Calculated properties

compound	symmetry	system	observed	functional	result
Sn3Ge3N8	R3	-2.4% biaxial strain in the (0001) plane	-	PBEsol	lattice strain perpendicular to the (0001) planes 1.095 %
InGaN2	R-3m	-	In0.5Ga0.5N (alloy, wurtzite, P63mc): band gap 1.75 eV (film, 295 K, optical absorption)	HSE06@PBE	calculated minimum direct band gap 1.472 eV